Computed values

Crystal; Space group; Case; Theory; Remark; Result; lab value
Si3H; -; sheet; HSE06; -; calculated smallest valence-to-conduction band gap at the same k-point 2.606 eV; -
Nb2O5; Pmmn; -; HSE06@PBE; -; calculated smallest valence-to-conduction band gap at the same k-point 4.922 eV; Nb2O5 (orthorhombic, Pbam): band gap = 3.5 eV
δ-GaSe; P6_3mc; two-dimensional (2D) nanosheet, N = 2 layers; rev-vdW-DF2; -; calculated Eg 1.34 eV; GaSe (P63mc): band gap = 2.3 eV (film, 3 layers, 77 K, scanning tunnelling spectroscopy)
PdRuSi2 (001) surface; P2_1; t_film = 4.7 Å; PBEsol; -; valence band maximum below the vacuum level 4.85 eV; -
ClFeO; Pmmn; -; LDA+U; -; net spin moment 1.67 Bohr magnetons per atom; -
In2PSb; R3m; -; PBE; -; min. optical phonon freq. at Γ (imag. as negative) 41.22 cm-1; -
HfS4Zr; P-3m1; S-site As (As_S) (next to 3 Hf), doped at 1 in 16, biaxially strained by +1.5% in the (0001) plane; HSE06; doubtful; "net μ_spin per cell 0.500 Bohr magnetons; maximum atom-resolved spin moment 0.155 Bohr magnetons"; -
B2LaRu3; P6/mmm; -; PBEsol; -; density of states within about 0.4 eV of the Fermi energy 0.732 states/eV per atom; -